First-principles data

Crystal & Space group & Case & Method & Remark & Result & expt. \\
\hline
antiperovskite Ca3PbO & Pm-3m & Mn substituting for Pb, 1 in 8 & AM05+U & doubtful: the moment doesn't fit the electron count, so bands are partly filled on this k-mesh & net spin magnetic moment per cell 5.503 μB; max. atomic spin moment m$_s$ 4.710 μB & - \\
Li$_4$Ag$_2$BiSb & P$\bar{4}$m2, No. 115 & - & AM05 & doubtful: it includes the strain energy of another functional's geometry & mixing enthalpy with respect to F$\bar{4}$3m Li$_2$AgBi and F$\bar{4}$3m Li$_2$AgSb 2.139 meV atom⁻¹ & - \\
iron monosilicide & P6$_3$/mmc, No. 194 & (10$\bar{1}$0)-oriented surface, 4.8 Å film & PBEsol & - & average DOS within approximately ±0.2 eV of the Fermi level 1.005 states/eV per atom; near-E$_F$ spin polarization -24.92 %; max. atomic spin moment m$_s$ 0.640 μB & - \\
Ca$_4$Te$_3$Se & Pm$\bar{3}$m, No. 221 & - & LDA & - & atomic volume 28.9 Å³/atom & - \\
wurtzite zinc oxide & - & (10$\bar{1}$0)-oriented surface, 8.5 Å film & PBEsol & - & VBM depth below vacuum 5.83 eV & ionisation energy = 7.82 eV ((10-10) face) \\
RuCuAl$_4$ & P4/nmm, No. 129 & (100)-oriented surface, 6.2 Å film & PBE & - & surface energy per unit area 1.32 J/m^2 & - \\
Si$_7$C & C2/m, No. 12 & neutral silicon monovacancy (site 1 of 7), 32-atom cell, Si-rich & PBE & doubtful: it includes the strain energy of another functional's geometry & ΔE$_f$ 1.72 eV & - \\
In$_2$AlAs$_3$ & P3m1, No. 156 & neutral arsenic monovacancy (next to 4 In), 24-atom cell & PW91 & doubtful: the moment doesn't fit the electron count, so bands are partly filled on this k-mesh & net spin magnetic moment per cell 0.776 μB; max. atomic spin moment m$_s$ 0.056 μB & - \\